First-principles data

With PBEsol, we obtain for CoNiCu4 (#156) a theoretical energy gap of 0.0 eV.

Calculations on Ga2Ge2O7 (#12) with r2SCAN yield an electron effective mass m* of 0.28 m_e.

Calculations on La2PdGa (#123) with PET-OMat-S (machine-learned potential) yield a V/N of 26 Å3/atom.

With LDA, we obtain for LaScAl2O6 (#44) (remark: doubtful: it includes the strain energy of another functional's geometry) a heat of formation of -3.6 eV per atom.

Calculations on RuCo2Cu4Au2 (#71) with PET-OMat-S (machine-learned potential) yield a V/N of 13 Å3/atom.

With r2SCAN, we obtain for a (100)-oriented surface of CoAu2Zn5 (#139) (slab thickness = 9.8 Å) a vacuum work function of 4.6 eV.

Calculations on Zn_Cd in wurtzite-stannite Cu2CdSnS4 (1/4 substitution) with r2SCAN yield a ΔE_sub of -0.2 eV.

Calculations on Fe_Co in MgCo2P2 (#139) (1/10 substitution) with PET-OMat-S (machine-learned potential) yield a ΔE_sub of 0.0 eV.

With r2SCAN, we obtain for Al_Te× (site 2 of 2) in SrAl2Te4 (#66) (simulation box of 28 atoms) a mean outward NN displacement Δr around the defect of 0.179 angstrom and a maximum host-atom displacement of 0.404 angstrom.

Calculations on the (100) surface of Mg3Pt7 (C2/m) (13.9 Å film) with r2SCAN yield a near-Fermi-level density of states (DOS, window half-width ≈ 0.2 eV) of 0.605 states/eV per atom.

With HSE06, we obtain for Au_Ge in alpha-PbO2-type GeO2 (1/16 substitution) a theoretical largest spacing between adjacent energy levels near the Fermi level of 2.133 eV, a theoretical energy of the lowest unoccupied state relative to the highest occupied state of 2.133 eV, a total spin moment per cell of 1 μB and a largest single-site spin moment (m_max) of 0.424 μB. Experimentally, undoped GeO2 (rutile, P42/mnm) has a band gap of 4.68 eV.

Calculations on LaPd2Al4Si (#129) with WC yield a near-Fermi-level density of states (DOS, window half-width ≈ 0.4 eV) of 0.361 states/eV per atom.

Calculations on InGa2Sb3 (#36) with r2SCAN+D4+SOC yield a theoretical energy gap of 0.0 eV.

Calculations on ordered Mo0.5W0.5B2 (#8) with r2SCAN yield a theoretical energy gap of 0.0 eV.

With r2SCAN, we obtain for Cd_i× in RaCd2P2 (#139) (simulation box of 25 atoms) a maximum host-atom displacement of 0.961 angstrom.

Calculations on Ta_Ag in chalcopyrite AgAlSe2 (1/10 substitution) with B1WC (remark: doubtful: the moment doesn't fit the electron count, so bands are partly filled on this k-mesh) yield a theoretical largest spacing between adjacent energy levels near the Fermi level of 1.312 eV, a theoretical energy of the lowest unoccupied state relative to the highest occupied state of 0.000 eV, a total spin moment per cell of 3.75 μB and a largest single-site spin moment (m_max) of 1.943 μB. In the lab, undoped AgAlSe2 (I-42d) shows a band gap of 2.55 eV.